DFT results

AlY2N3 in P-3m1
functional: PET-MAD-S 1.6 (machine-learned potential)
bulk modulus: 177 GPa

InGa2Zr in P4/mmm
functional: DFT-PBEsol
bulk modulus: 97 GPa

AlZnY4 in P4/mmm
functional: DFT-PBEsol
bulk modulus: 53 GPa

TaZr2N3 in Immm
functional: MACE-MPA-0 (machine-learned potential)
bulk modulus: 286 GPa

Cu2Zn3Y in Cmmm
functional: hybrid DFT (HSE06)
bulk modulus: 88 GPa

ordered Mg0.25Zn0.75Se in Pm
functional: PBEsol+D3(BJ)
bulk modulus: 65 GPa

ZnPtTiMg in F-43m
functional: SOGGA11
bulk modulus: 117 GPa

ordered W2Al0.75Ga0.25 in Immm
functional: PET-MAD-S 1.6 (machine-learned potential)
bulk modulus: 203 GPa

EuGe2-type BaSi2
functional: PET-OMAD-S (machine-learned potential)
bulk modulus: 52 GPa
measured: BaSi2 (Pnma): bulk modulus = 27.9 GPa

PbGe2 in Imm2
functional: MACE-MPA-0 (machine-learned potential)
bulk modulus: 42 GPa

ZnPtScMg in F-43m
functional: optPBE-vdW
bulk modulus: 96 GPa

ordered In0.5Ga0.5F3 in R-3
functional: DFT-PBEsol
bulk modulus: 25 GPa

BeCd2Zn5Te8 in R3m
functional: MACE-MPA-0 (machine-learned potential)
bulk modulus: 44 GPa

InBa2Si3 in Cm
functional: DFT-PBEsol
bulk modulus: 38 GPa

Cu3W2MoTi3Hf3 in Imm2
functional: DFT-PBEsol
bulk modulus: 167 GPa

ZrWS3Se in P3m1
functional: optB88-vdW
bulk modulus: 43 GPa